Computed values

Zr2Ni [I4/mcm], pressurized to 3 GPa | EAM (force field) | V/N 17 Å3/atom [observed: Zr2Ni (I4/mcm) at ambient pressure: volume = 18.47 Å³/atom (diffraction)]
Au5Ag6In3 [P3m1], under biaxial strain of -0.75% in the (0001) plane | PET-OMat-S (machine-learned potential) | V/N 19 Å3/atom
SrMgNi4O8 [I-4m2], ferromagnetic (110) planes stacked antiferromagnetically | PBEsol | V/N 12 Å3/atom
LaTiAl2O6 [R32], pressurized to 7.5 GPa | PBEsol | V/N 10 Å3/atom
NbMoIr3Co3 [Pm] | MACE-MPA-0 (machine-learned potential) | V/N 13 Å3/atom
Pb2SeTe [P4/mmm] | PET-OMat-S (machine-learned potential) | V/N 33 Å3/atom
BaSrOSe [P4/mmm], pressurized to 2 GPa | PBE | V/N 26 Å3/atom
Hf5N5O2 [C2/m], -1.5% uniaxial strain along [010] | PBEsol | V/N 11 Å3/atom
Hf2Ag [Fmmm] | PBE | V/N 21 Å3/atom
Ti [P6/mmm], -1.6% biaxial strain in the (11-20) plane | EAM (force field) | V/N 17 Å3/atom [observed: unstrained Ti (P63/mmc): volume = 17.64 Å³/atom (diffraction)]
Ge7Si [Cm] | PBE+D3 | V/N 23 Å3/atom
Si5Ge3Sn2 [R3m], +0.75% biaxial strain in the (0001) plane | PBE | V/N 25 Å3/atom
SiO2 [C2] | SevenNet-0+D3(BJ) (machine-learned potential) | V/N 17 Å3/atom [observed: SiO2 (P3121): volume = 12.56 Å³/atom (diffraction)]
Ba2ZrSnO6 [P4/mmm], under biaxial strain of -1.2% in the (001) plane | PBEsol | V/N 14 Å3/atom
tetragonal perovskite PbTiO3, ε_[100] = -1.2%, uniaxial | PBEsol | V/N 13 Å3/atom [observed: unstrained PbTiO3 (P4mm): volume = 12.62 Å³/atom (298 K, diffraction)]
Hf4AlN3 [P6_3/mmc], under biaxial strain of -1% in the (0001) plane | PBEsol | V/N 13 Å3/atom
Se [Pmma], under biaxial strain of -1.2% in the (100) plane | LDA | V/N 21 Å3/atom [observed: unstrained Se (P21/c): volume = 30.13 Å³/atom (diffraction)]
InGa3Al2N6 [Cm] | r2SCAN | V/N 12 Å3/atom
SnGeSi2O8 [C2], -1.6% uniaxial strain along [100] | PBE+D3(BJ) | V/N 14 Å3/atom
nitratine (NaNO3), pressurized to 6 GPa | r2SCAN | V/N 11 Å3/atom [observed: NaNO3 (R-3c) at ambient pressure: volume = 12.50 Å³/atom (diffraction)]
Ge3C5 [P-43m] | GFN1-xTB (tight binding) | V/N 10 Å3/atom
Sn2GeSiO8 [Cmm2], -1.5% uniaxial strain along [001] | PBEsol | V/N 10 Å3/atom
BaAu2 [P6/mmm] | PBE+D3(BJ) | V/N 27 Å3/atom [observed: volume = 27.44 Å³/atom (diffraction)]
Ag2NiSn [P4/nmm], under biaxial strain of +1% in the (110) plane | PET-MAD-S 1.6 (machine-learned potential) | V/N 17 Å3/atom